Compound	Space group	Theory	Remark	Result	expt.
PdRuSi2 (palladium ruthenium silicide)	P4mm	DFT-PBEsol	-	E_form -0.55 eV per atom	-
ScIr2Ga intermetallic	Fm-3m	MS2	-	volume 14.9 A^3/atom	-
ZrSe (zirconium selenide)	P63/mmc	HSE03	-	average DOS within approximately ±0.2 eV of the Fermi level 0.245 states/eV per atom; mean magnitude of the group velocity on the Fermi surface 5.246 10⁵ m/s	-
Ni3Al intermetallic	I4/mmm	DFT-PBEsol	-	E_form -0.41 eV per atom	Ni3Al (cubic, Pm-3m): formation enthalpy -153.1 kJ/mol, or -0.3967 eV/atom (298 K)
VBAsO	P4/nmm	SCAN	doubtful: it includes the strain energy of another functional's geometry	E_form -0.58 eV per atom	-
Hf2ZrSe3Te3	P3m1	MS1	doubtful: it includes the strain energy of another functional's geometry	E_form -1.11 eV per atom	-
SiO2	P21/c	DFT (r2SCAN)	-	volume 16.1 A^3/atom	SiO2 (P3221): volume 12.54 Å³/atom (diffraction)
Ga2AlAsP2	C2221	PET-MAD-S 1.6 (machine-learned potential)	-	E_form -0.55 eV per atom	-